When unstrained PbCsBrCl2 (alloy, Pnma) is measured, the band gap is 2.88 eV.
Q: What does GLLB-SC give for PbCsBrCl<sub>2</sub> (space group P4/mmm) (-3% biaxial strain in the (100) plane)?
A: The calculated minimum vertical band gap is 2.798 eV.